{"compound": "AgK2Sb", "space_group": "Cmcm, No. 63", "method": "WC", "mean electron mass [electron masses]": 0.42}
{"compound": "ordered Cs0.5K0.5Cl", "space_group": "R-3m, No. 166", "system": "at 6 gigapascals", "method": "MACE-MPA-0 (machine-learned potential)", "volume [Å³ per atom]": 30}
{"compound": "CuPt-ordered GaP0.5As0.5", "system": "+2.25% (0001) biaxial strain", "method": "GFN1-xTB (tight binding)", "volume [Å³ per atom]": 24}
{"compound": "S4SnTi", "space_group": "C2/m, No. 12", "system": "constrained to the HfSnS4 lattice", "method": "rev-vdW-DF2", "mean distance to the nearest neighbour [Å]": 2.499, "mean distance from the Ti site to its 6 nearest neighbours [Å]": 2.482}
{"compound": "δ-H2Ti", "method": "r2SCAN", "volume [Å³ per atom]": 7, "lab value": "volume 7.25 Å³/atom (diffraction)"}
{"compound": "ordered Hf0.5Zr0.5F4", "space_group": "P2, No. 3", "method": "optB88-vdW", "remark": "doubtful", "hole mass (harmonic mean over directions) [m_e]": 2.984}
{"compound": "Hf3MoN6Ti2", "space_group": "Pm, No. 6", "system": "(010) in-plane biaxial strain of -2.4%, no out-of-plane cell relaxation", "method": "r2SCAN", "mean distance to the nearest neighbour [Å]": 2.112, "shortest distance from N to its first shell of neighbours [Å]": 1.998, "longest distance from N to its first shell of neighbours [Å]": 2.250}
{"compound": "ordered Ge1.5Si1.5N4", "space_group": "Imm2, No. 44", "method": "PBE", "hole mass (harmonic mean over directions) [m_e]": 0.766}
{"compound": "Se4VW", "system": "2D sheet, isotropic in-plane strain of +4%", "method": "LDA", "work function [eV]": 5.7}
{"compound": "LaSnAlTiO6", "space_group": "F-43m", "system": "-3.6% uniaxial strain along [001]", "method": "PET-OMAD-S (machine-learned potential)", "energy relative to the unstrained cell [meV/atom]": 12.38, "uniaxial stress, positive in tension [GPa]": -9.700}
{"compound": "antiperovskite Ca3OSn", "method": "PBEsol", "lattice constant a [Å]": 4.780, "density [g/cm³]": 3.877, "mean distance to the nearest neighbour [Å]": 2.588, "lab value": "a = 4.83 Å (cubic antiperovskite)"}
{"compound": "ClNa", "space_group": "Fm-3m, No. 225", "system": "constrained to the NaBr lattice", "method": "PBE+D3", "calculated band gap [eV]": 4.6, "lab value": "unstrained ClNa (Fm-3m): band gap 8.8 eV (single crystal, approximate, from Wannier-Mott exciton series limit)"}